First-principles data

Task: estimate the r²SCAN result for CdTlLiS2 (R3m).
Answer: magnetization M 0.00 μB/atom

Task: estimate the r2SCAN+D4 result for AlHgCl4 (P-1).
Answer: V/N 27.2 Å³ per atom

Q: What does r²SCAN give for Pb2AgCaO6 (Cmmm)?
A: The mass density is 7.61 g/cm3, the crystal binding energy relative to isolated atoms is 4.07 eV/atom and the total DOS at the Fermi energy is 0.109 per eV per atom.

Task: estimate the r2SCAN+rVV10 result for ScI3Cl2 (C2/m).
Answer: min. optical phonon freq. -15 cm⁻¹ and highest optical phonon frequency for q → 0 including the nonanalytic term 347 cm⁻¹

Q: What does r2SCAN+rVV10 give for LiTaSiO5 (P21/c)?
A: The mass density is 5.19 g/cm3, the decomposition energy ΔEd (compound minus competing phases) is -4 meV per atom and the crystal binding energy relative to isolated atoms is 6.64 eV/atom.

Task: estimate the r²SCAN result for AuTi5N4 (R-3m).
Answer: formation enthalpy -1.65 eV/atom

Task: estimate the rev-vdW-DF2 result for silver(I) cyanate (AgOCN) (P21/m).
Answer: V/N 15.3 Å³ per atom
When it is measured, the volume is 14.89 Å³/atom (diffraction).

Task: estimate the HSE06, on the structure from r2SCAN, of the electrons alone, at long wavelengths result for monoclinic scandium oxide fluoride.
Answer: HSE06 birefringence 0.155 and n (HSE06) 1.806

Q: What does r²SCAN give for Sn2CdMgO6 (R3)?
A: The electron band mass is 0.26 m₀.

Q: What does PET-MAD give for Zr2PN (P63/mmc)?
A: The isochoric thermal pressure coefficient γV (ML potential, 300 K) is 4.05 MPa/K.

Task: estimate the r2SCAN+D4, averaged at 300 K result for ThNI (P4/nmm).
Answer: average hole effective mass 1.27 m₀

Q: What does derived from a calculation of masses (PBEsol's bands fitted to HSE06's, with spin-orbit coupling) give for AlHSe (P3m1)?
A: The limited conduction-band DOS effective mass from HSE06 is 1.87 m₀.

Q: What does r2SCAN+rVV10 give for In2BaBr4 (Pmn21)?
A: The V/N is 33.2 Å³ per atom.

Q: What does r2SCAN+rVV10 give for ScCuTe2 (P3m1)?
A: The mass density is 5.91 g/cm3, the decomposition energy ΔEd (compound minus competing phases) is 36 meV per atom and the crystal binding energy relative to isolated atoms is 4.23 eV/atom.

Task: estimate the an independent-particle absorption spectrum with spin-orbit coupling (r2SCAN, with HSE06's shift) result for Ge2As2Se5 (P-3m1) (gap: HSE06, wavelength: 589, thickness: 500).
Answer: computed absorption onset offset E_onset − Eg including SOC 0.02 eV, n(589 nm) with SOC 5.34 and Δn (589 nm, with SOC) 1.452

Q: What does PBEsol, harmonic give for InPt2Y (Fm-3m)?
A: The lowest zone-centre optic phonon wavenumber calculated with PBEsol (negative when imaginary) is 56 cm⁻¹, the PBEsol maximum zone-center phonon frequency without the nonanalytic term is 181 cm⁻¹, the PBEsol-calculated frequency of the lowest-lying cell-doubling phonon (negative for an unstable mode) is 8 cm⁻¹, the largest imaginary phonon frequency (PBEsol, given as negative, 0 if none) is -31 cm⁻¹ and the maximum lattice vibrational frequency at the PBEsol level is 197 cm⁻¹.

Task: estimate the r²SCAN result for LaPd2Al2 (I4/mmm).
Answer: formation enthalpy -0.83 eV/atom

Q: What does r2SCAN+rVV10 give for In6LuP7S28 (I-4)?
A: The lowest optical phonon frequency at Γ is 18 cm⁻¹, the highest optical phonon frequency for q → 0 including the nonanalytic term is 577 cm⁻¹ and the mean wavenumber of the polar vibrational modes is 70 cm⁻¹.

Task: estimate the r²SCAN result for β-diboron trioxide (Cmc21).
Answer: optical permittivity ε_opt 2.89, lowest optical phonon frequency at Γ 289 cm⁻¹, highest optical phonon frequency for q → 0 including the nonanalytic term 1537 cm⁻¹ and mean wavenumber of the polar vibrational modes 785 cm⁻¹

Task: estimate the HSE result for dolomite-type barium titanium borate.
Answer: computed bandgap energy 4.35 eV

Task: estimate the r²SCAN result for Pa7LiAs4S12 (P1).
Answer: mass density 6.49 g/cm3, decomposition energy ΔEd (compound minus competing phases) 98 meV per atom and crystal binding energy relative to isolated atoms 5.44 eV/atom

Task: estimate the r²SCAN result for LiNbO3-type zinc metagermanate.
Answer: ratio of maximum to minimum directional lattice thermal conductivity at 300 K from the Boltzmann transport equation with the r2SCAN functional 1.06, lowest directional κL at 300 K (r2SCAN, phonon BTE) 10.24 W m-1 K-1, mean phonon Γ/ω at 300 K (r2SCAN BTE) 2.2 %, maximum directional lattice thermal conductivity at 300 K from the Boltzmann transport equation with r2SCAN 10.90 W m-1 K-1, phonon MFP at 50% of cumulative κL at 300 K from the Boltzmann transport equation with r2SCAN 60.3 nm and isotopically pure average lattice thermal conductivity at 300 K (r2SCAN, BTE) 10.65 W m-1 K-1

Q: What does r2SCAN, quasi-harmonic to first order give for AgCaSb (P63mc)?
A: The mean linear thermal expansion coefficient at 300 K from r2SCAN is 22.8 ×10⁻⁶ K⁻¹, the r2SCAN-calculated mean Grüneisen constant at 300 K is 2.19 and the (∂P/∂T)_V at 300 K (r2SCAN) is 3.50 MPa/K.

Task: estimate the r2SCAN+rVV10 result for CuY2O5 (I4/m) (no spin).
Answer: V/N 13.4 Å³ per atom

Q: What does GGA-PBEsol give for GaAuTe2 (I-42d)?
A: The formation enthalpy is -0.18 eV/atom.

Q: What does HSE give for Sr(IO3)2·H2O (C2/c)?
A: The computed bandgap energy is 5.06 eV.

Q: What does PBEsol, harmonic give for HfGe (Cmcm) (element: Ge)?
A: The lowest zone-centre optic phonon wavenumber calculated with PBEsol (negative when imaginary) is 82 cm⁻¹, the PBEsol maximum zone-center phonon frequency without the nonanalytic term is 243 cm⁻¹, the PBEsol-calculated frequency of the lowest-lying cell-doubling phonon (negative for an unstable mode) is 58 cm⁻¹, the PBEsol minimum phonon frequency ω_min (negative if imaginary, otherwise set to 0) is 0 cm⁻¹, the maximum lattice vibrational frequency at the PBEsol level is 253 cm⁻¹ and the ⟨ωph⟩ from PBEsol is 157 cm⁻¹.

Q: What does r²SCAN give for BeCaB2O5 (I-4) (remark: without LO-TO splitting)?
A: The maximum zone-center phonon frequency (no LO-TO splitting) is 1429 cm⁻¹.

Task: estimate the r2SCAN+D3 result for SbAsBr6 (R3).
Answer: electron density-of-states effective mass 2.45 m₀, minimum directional electron effective mass 0.852 m₀, electron effective mass in the heaviest direction 1.20 m₀, vertical energy gap from the conduction band edge to the next band up 0.34 eV, hole DOS mass 0.746 m₀ and hole effective mass in the lightest direction 0.707 m₀

Task: estimate the GGA-PBEsol result for LiBF4 (Pmn21).
Answer: V/N 10.1 Å³ per atom
When LiBF4 (P3121) is measured, the volume is 12.67 Å³/atom (200 K, diffraction).

Task: estimate the r²SCAN result for LiCaMgSiN3 (C2/m).
Answer: optical permittivity ε_opt 4.44, lowest optical phonon frequency at Γ 96 cm⁻¹, highest optical phonon frequency for q → 0 including the nonanalytic term 983 cm⁻¹, lowest polar phonon frequency 173 cm⁻¹ and static birefringence 0.82

Task: estimate the r²SCAN result for Pt9Si (Cmmm).
Answer: mean absorption cross section per unit volume of a small sphere in water at wavelengths from 700 to 1350 nm 2.8 μm² per μm³ and mean absorption cross section per unit volume of a small sphere in water at wavelengths from 400 to 700 nm 15.2 μm² per μm³